La2Si3O9 [P-1]
functional: DFT (r2SCAN)
calculated band gap E_g: 5.15 eV

InAlO3 [P6_3/mmc]
functional: HSEsol
calculated band gap E_g: 4.17 eV

ZnNiMnO4 [Imma]
functional: r²SCAN+U
calculated band gap E_g: 0.47 eV

Ti2AlO [P63/mmc]
functional: hybrid DFT (HSE06)
calculated band gap E_g: 0.00 eV

Tl2CdGeTe4 [I-42m]
functional: HSEsol
calculated band gap E_g: 0.60 eV

Zn3TeS2 [Cmc2_1]
functional: G0W0 with spin-orbit coupling
calculated band gap E_g: 3.09 eV

YPdZn [Pnma]
functional: DFT (r2SCAN)
calculated band gap E_g: 0.00 eV

KCa7Sn4Se16 [C2/m]
functional: HSEsol
calculated band gap E_g: 0.00 eV

Ba2CuZr3F20 [P1]
functional: hybrid DFT (HSE06)
calculated band gap E_g: 3.88 eV

CaF2 [Fm-3m]
functional: hybrid DFT (HSE06)
calculated band gap E_g: 9.35 eV
measured: band gap 12.2 eV (fluorite, low temperature)

Li4Ge5O12 [P-1]
functional: hybrid DFT (HSE06)
calculated band gap E_g: 5.08 eV

CaZrSi2O7 [C2]
functional: an optimally tuned hybrid with spin-orbit coupling
calculated band gap E_g: 8.16 eV

TaSeS [P3m1]
functional: optB88-vdW
calculated band gap E_g: 0.00 eV
measured: TaSeS (phase not stated): band gap 0 eV (a metal, no gap)

Li4Sr3Ge2N6 [C2/m]
functional: hybrid DFT (HSE06)
calculated band gap E_g: 3.39 eV

SnSbSe2Cl [Pnma]
functional: DD-RSH-CAM with spin-orbit coupling
calculated band gap E_g: 1.64 eV

PrOs2P2 [P3_221]
functional: DFT (r2SCAN)
remark: 4f levels left out
calculated band gap E_g: 0.00 eV

La15Mo8SbO48 [Cm]
functional: HSEsol
calculated band gap E_g: 3.86 eV

Zn3WN4 [Pmn21]
functional: DD-r²SCANH with spin-orbit coupling
calculated band gap E_g: 4.19 eV
measured: band gap 4.0 eV (powder, diffuse reflectance)

Ag4CdGe2S7 [Cc], spin polarisation off
functional: r²SCAN+rVV10
calculated band gap E_g: 1.14 eV

TbAl3 (terbium trialuminide) [R-3m]
functional: DFT (r2SCAN)
remark: 4f levels left out
calculated band gap E_g: 0.00 eV

ScAlCO [P6_3mc]
functional: DD-RSH-CAM
calculated band gap E_g: 2.48 eV

Sc4Ti3SnO14 [R-3m]
functional: an optimally tuned hybrid with spin-orbit coupling
calculated band gap E_g: 4.61 eV

chalcopyrite silver aluminum sulfide, spin polarisation off
functional: r²SCAN+rVV10
calculated band gap E_g: 2.50 eV
measured: AgAlS2 (chalcopyrite, I-42d): band gap 3.13 eV

Cu8In4Al4SbTe15 [P1]
functional: HSEsol
calculated band gap E_g: 0.00 eV

GdTa3O9 [Pnma]
functional: hybrid DFT (HSE06)
calculated band gap E_g: 4.32 eV

Mg2ZnSe2S [P2_1]
functional: r²SCANh
calculated band gap E_g: 3.71 eV

KAlTe2 [I4/mcm], start: r²SCAN
functional: GW (G0W0@r²SCAN)
calculated band gap E_g: 3.08 eV

Ge3Se4 [C2/m]
functional: hybrid DFT (HSE06)
calculated band gap E_g: 0.00 eV

TlSr16Sc15O40 [Cm]
functional: hybrid DFT (HSE06)
calculated band gap E_g: 4.37 eV

pyrochlore lutetium hafnate
functional: hybrid DFT (HSE06)
calculated band gap E_g: 4.20 eV

double perovskite Sr2NiUO6
functional: HSEsol
calculated band gap E_g: 3.26 eV

CaSc2Se4 [P2/m]
functional: HSEsol
calculated band gap E_g: 1.43 eV